Calculated properties

Experiment gives C5H3ClN2O2 (P1) at ambient pressure a volume of 11.50 Å³/atom (100 K, diffraction). When C5H3ClN2O2 (space group P1, no. 1) (at 6 GPa) is calculated with vdW-DF3-opt1, the atomic volume is 9.0 Å^3/atom.
In the lab, AlAs (F-43m) at ambient pressure shows a volume of 22.67 Å³/atom (diffraction). We ran GAM on wurtzite AlAs (at 3 GPa) and found that its atomic volume is 22.9 Å^3/atom.
We ran DFT (PBEsol) on VNbF6 (space group I4/mmm, no. 139) (+4.5% biaxial strain in the (001) plane) and found that its atomic volume is 17.1 Å^3/atom.
When Au4Se4BrCl3 (space group P1, no. 1) is calculated with r2SCAN+D3(BJ), the atomic volume is 26.6 Å^3/atom.
We ran PET-OMat-S+D3(BJ) (machine-learned potential) on Mg2SrTeO6 (space group R-3, no. 148) (at 2.5 GPa) and found that its atomic volume is 12.6 Å^3/atom.
We ran AM05 on Cd4Mg2TeSSe4 (space group C2/m, no. 12) and found that its atomic volume is 22.3 Å^3/atom.
When NiAs-type BaO (space group P6_3/mmc, no. 194) is calculated with rigid-ion Morse (force field), the atomic volume is 20.9 Å^3/atom.
When Zn4PdY (space group R3m, no. 160) is calculated with WC, the atomic volume is 16.3 Å^3/atom.
We ran r2SCAN+SOC on HfZr2TiN2 (space group Pm) and found that its atomic volume is 15.0 Å^3/atom.
When ScSbV2O8 (space group P2, no. 3) is calculated with r2SCAN meta-GGA, the atomic volume is 19.2 Å^3/atom.
Experimentally, unstrained CaF2 (Fm-3m) has a volume of 13.59 Å³/atom (298 K, diffraction). When α-CaF2 (+0.75% uniaxial strain along [110]) is calculated with WC, the atomic volume is 13.3 Å^3/atom.
When ZnPbMgSe3 (space group P3m1, no. 156) is calculated with r2SCANh, the atomic volume is 28.5 Å^3/atom.
When CsLiZrF6 (space group P312) is calculated with MS-PBEl, the atomic volume is 19.9 Å^3/atom.
We ran r2SCAN+SOC on Al4YSr (space group F-43m, no. 216) (+0.5% biaxial strain in the (110) plane) and found that its atomic volume is 21.8 Å^3/atom.
We ran PET-MAD-S 1.6+D3(BJ) (machine-learned potential) on Ag2Sr2PAs (space group P-6m2, no. 187) and found that its atomic volume is 23.5 Å^3/atom.
We ran r2SCAN meta-GGA on SnCoGe (space group F-43m, no. 216) and found that its atomic volume is 17.0 Å^3/atom.
We ran GFN1-xTB (tight binding) on SnGe2 (space group P-3m1, no. 164) (-1% biaxial strain in the (0001) plane) and found that its atomic volume is 26.7 Å^3/atom.
When AgInTeSe (space group I212121) is calculated with DFT-LDA, the atomic volume is 28.9 Å^3/atom.
When SnPt2TiSr (space group I-4m2, no. 119) is calculated with r2SCAN meta-GGA, the atomic volume is 21.6 Å^3/atom.
We ran BLYP on In2Pt2Sr (space group I4/mmm, no. 139) and found that its atomic volume is 25.2 Å^3/atom.
We ran HSE06 hybrid DFT on Ga2At3 (space group I4_1/amd, no. 141) (+1.5% biaxial strain in the (110) plane) and found that its atomic volume is 38.3 Å^3/atom.
When HfAsP (space group P4/nmm) is calculated with TM, the atomic volume is 16.9 Å^3/atom.
When AlYSbAsO8 (space group I-4m2, no. 119) is calculated with MACE-MPA-0 (machine-learned potential), the atomic volume is 12.7 Å^3/atom.
We ran r2SCAN+D3(BJ) on SbI3Br2Cl6 (space group P-1, no. 2) (at 1.5 GPa) and found that its atomic volume is 29.8 Å^3/atom.
We ran DFT (PBEsol) on Ba2Ga (space group I4/mcm) and found that its atomic volume is 40.9 Å^3/atom.
When NiRuMo2 (space group P4/mmm, no. 123) is calculated with DFT (PBEsol), the atomic volume is 13.5 Å^3/atom.
We ran PET-OMat-S (machine-learned potential) on Al5NAs4 (space group Imm2) and found that its atomic volume is 20.2 Å^3/atom.
When Al4PAs3 (space group Amm2, no. 38) is calculated with r2SCAN meta-GGA, the atomic volume is 22.3 Å^3/atom.
In the lab, unstrained Y2Si2O7 (C2/m) shows a volume of 12.92 Å³/atom (280 K, diffraction). We ran r2SCAN meta-GGA on β-Y2Si2O7 (space group C2/m) (+2% biaxial strain in the (001) plane) and found that its atomic volume is 13.3 Å^3/atom.
When PtIrMoW (space group Pmmm, no. 47) is calculated with r2SCAN+SOC, the atomic volume is 15.0 Å^3/atom.
When CuPdCaGe2 (space group I-4m2, no. 119) is calculated with SevenNet-0 (machine-learned potential), the atomic volume is 18.5 Å^3/atom.
When Rh4Bi4Se3S (space group R3) (+0.8% uniaxial strain along [11-20]) is calculated with DFT (PBEsol), the atomic volume is 20.3 Å^3/atom.